Calculated properties

Compound	Space group	Theory	Result	measured
orthorhombic Zn8Rh2Ni	Immm, No. 71	DFT-r2SCAN	density 8.72 g/cm³	-
cubic AgNi4Sc	F-43m, No. 216	DFT-r2SCAN	interband ε2 (0.5 eV) 93; interband ε2 (0.75 eV) 66; interband ε2 (1 eV) 51; interband ε2 (1.25 eV) 42; interband ε2 (1.5 eV) 36; interband ε2 (2 eV) 19	-
SrAuBi	P63/mmc	r²SCAN+rVV10	states at the Fermi level 0.036 per eV per atom	-
monoclinic FeCo3O8	Cc, No. 9	r²SCAN+U	mean Bader basin volume (Co) 6.6 Å³; mean Bader basin volume (Fe) 7.2 Å³; mean Bader basin volume (O) 11.3 Å³	-
trigonal CrCmPoO6	P-31c, No. 163	DFT-HSE06	calculated least direct gap 1.69 eV; calculated band gap with spin-orbit coupling 1.66 eV	-
monoclinic HfCoTlS3	P2_1/m, No. 11	DFT-r2SCAN	volume 22.3 Å³/atom	-
tetragonal Hf5ScSi4	P4/m, No. 83	DFT-r2SCAN	bulk modulus 141 GPa	-
rhombohedral MgSeO3·6H2O	R3, No. 146	r²SCAN+rVV10	volume 8.6 Å³/atom	-
tetragonal Al5NiLa	P4/mmm, No. 123	DFT-r2SCAN	colour CIELAB (L*) 79; colour CIELAB (a*) -3; colour CIELAB (b*) -4; colour CIELAB (C*) 5	-
hexagonal YbSrSi4N7	P6_3mc, No. 186	DFT-r2SCAN	site moments (Yb) 0.92 μB	-
orthorhombic RhMg2B6	Pbam, No. 55	DFT-r2SCAN	bulk modulus 193 GPa	-
orthorhombic Fe5V3	Cmmm, No. 65	DFT-r2SCAN	plasma frequency 4.46 eV; rms Fermi velocity 4.00 ×10⁵ m/s; resistivity times mean free path 10.7 ×10⁻¹⁶ Ω m²; lowest plasma frequency 4.08 eV; highest plasma frequency 4.66 eV; resistivity times mean free path along best axis 9.44 ×10⁻¹⁶ Ω m²	-
tetragonal IrRu2Cr	P4/mmm, No. 123	DFT-r2SCAN	magnetisation 0.16 T; spin polarisation at Fermi level 12 %	-
monoclinic PuY2Li3Te6	C2/m, No. 12	r²SCAN+rVV10 shifted to the HSE06 gap	calculated onset above band gap 0.42 eV; onset of direct absorption at 10 per μm 2.86 eV; direct absorption at 589 nm 4.4 per μm; efficiency of an ideal solar cell 0.5 μm thick by direct absorption 18.5 %	-
rhombohedral PuBe2TlF8	R-3, No. 148	DFT-HSE06	calculated band gap 3.79 eV	-
Na2[B(OH)4]Cl	P4/nmm	r²SCAN shifted to the HSE06 gap	refractive index at 589 nm (across c) 1.53; refractive index at 589 nm (along c) 1.54	refractive index 1.519 (teepleite, at 589 nm, in the basal plane), refractive index 1.503 (at 589 nm, along c)
tetragonal ZnMoZrHf	P4mm, No. 99	DFT-r2SCAN	states at Fermi level with spin-orbit coupling 0.86 per eV per atom	-
monoclinic VZn2O4	C2/m, No. 12	r²SCAN+U	electrons per atom (filled shells, Zn 3d) 9.9; band centre from the valence band top (filled shells, Zn 3d) -5.56 eV; electrons per atom (filled shells, V 3d) 2.9; band centre from the valence band top (filled shells, V 3d) -3.27 eV; electrons per atom (filled shells, O 2p) 5.1; band centre from the valence band top (filled shells, O 2p) -3.70 eV	-
tetragonal AuSrGe3	I4mm, No. 107	DFT-r2SCAN	field gradient Vzz (Sr) 1.30 ×10²¹ V/m²; field gradient's asymmetry (Sr) 0.00; quadrupole coupling size (Sr) 9.62 MHz; highest NQR line (Sr) 1.60 MHz	-
hexagonal Zn3Ag2La	P6/mmm, No. 191	DFT-r2SCAN	elastic constant (C11) 130 GPa; elastic constant (C12) 59.9 GPa; elastic constant (C13) 57.8 GPa; elastic constant (C33) 152 GPa; elastic constant (C44) 35.6 GPa	-
monoclinic Al2Cu4Ba3	C2/m, No. 12	DFT-r2SCAN	field gradient Vzz (Al) 2.20 ×10²¹ V/m²; field gradient's asymmetry (Al) 0.49; quadrupole coupling size (Al) 7.79 MHz; highest NQR line (Al) 2.24 MHz	-
rhombohedral Ni3VSb2P6O24	R3, No. 146	r²SCAN+U	mean electron effective mass 4.90 m_e	-
La5P4S	I4/mmm	r²SCAN+rVV10	plasma frequency 2.82 eV; rms Fermi velocity 6.34 ×10⁵ m/s; resistivity times mean free path 39.7 ×10⁻¹⁶ Ω m²; lowest plasma frequency 2.16 eV; highest plasma frequency 3.09 eV; resistivity times mean free path along best axis 33.2 ×10⁻¹⁶ Ω m²	-
Cs2AgPdO4	Amm2	DFT-r2SCAN	volume 24.1 Å³/atom	-
cubic BiPt6Sc12	Im-3, No. 204	DFT-r2SCAN	volume 21.5 Å³/atom	-
Ba2SrIn2	P-3m1	DFT-r2SCAN	plasmonic quality −ε1/ε2 at 633 nm 0.41; sunlight absorbed by an opaque piece 44 %; daylight through a 10 nm film 35 %; width of hyperbolic range 0.00 eV; mean interband ε2 from 800 to 2500 nm 28	-
tetragonal AlY2LaO	P4/mmm, No. 123	DFT-r2SCAN	volume 22.7 Å³/atom	-
Y5Ga2	C2/c	DFT-r2SCAN	mean Bader charge (Y) 1.10 e; mean Bader charge (Ga) -2.75 e	-
tetragonal TcRb2I2Cl4	I4/mmm, No. 139	r²SCAN+rVV10	mean Bader charge (Rb) 0.87 e; mean Bader charge (Tc) 1.50 e; mean Bader charge (I) -0.40 e; mean Bader charge (Cl) -0.61 e	-
MoCrIr6	P4/mmm	DFT-r2SCAN	unscreened plasma energy of free electrons 6.13 eV; least unscreened plasma energy over polarisations 6.06 eV; sunlight absorbed by an opaque piece 32 %; daylight through a 10 nm film 8 %; width of hyperbolic range 0.00 eV; mean interband ε2 from 800 to 2500 nm 53	-
triclinic CrNpO6H2	P-1, No. 2	r²SCAN+U	energy above hull 101 meV/atom; density 6.12 g/cm³	-
cubic NiBa4	Pm-3m, No. 221	DFT-r2SCAN	formation energy 0.07 eV/atom	-